First-principles data

crystal, symmetry, experimental value, theory, remark, result
SnSeS, P2_1/m, "SnSeS (alloy, P-3m1): band gap 1.59 eV (nanostructure, diffuse reflectance)", HSE, -, computed band gap 1.45 eV
Rb2AgRhI6, P-3m1, -, "PBEsol, of the electrons alone", -, refractive index 2.256; birefringence 0.066
Tl2Sb2S, P31m, -, HSE, -, computed band gap 0.33 eV
RbNa2Nb3O9, Pmc2_1, -, r2SCAN+rVV10, without LO-TO splitting, highest zone-center phonon frequency 923 cm-1
Sr2NbO4, I4/mmm, -, "r2SCAN+rVV10, for the best-conducting or the mean polarisation", -, energy of the lowest plasmon for the best-conducting or the mean polarisation 1.73 eV
LiEr3SiS7, P6_3, -, r2SCAN+rVV10, -, hydrostatic piezoelectric coefficient 19.2 pC/N; least principal strain coefficient in a field along the polar axis -29.3 pC/N; largest piezoelectric shear coefficient 83.0 pC/N; largest coupling of a shear thickness vibration 31.9 %
Tl2Ti4O9, C2/m, -, r²SCAN, -, mean electron effective mass 2.90 m_e
antifluorite sodium monoxide, -, -, r²SCAN, -, electronic permittivity 2.84
ZnGeAsP, Cc, -, HSE, -, formation energy -0.25 eV/atom
B11 TiAg, P4/nmm, -, GGA-PBEsol, -, phonon-limited resistivity at 300 K along the best direction 9.12 μΩ cm; ratio of the highest to the lowest resistivity by direction 1.67; phonon-limited resistivity at 77 K by Ziman's formula 1.67 μΩ cm; rise of the phonon-limited resistivity with temperature at 300 K 0.36 % per K; Drude lifetime of the electrons at 300 K 25.0 fs; plasma energy in PBEsol 4.32 eV
aluminum oxide iodide (AlOI), Pmmn, -, DD-r2SCANH with spin-orbit coupling, -, computed band gap 4.04 eV
NaHg2, P6/mmm, "band gap 0 eV (hexagonal, a metal, no gap)", GGA-PBEsol, -, computed band gap 0.00 eV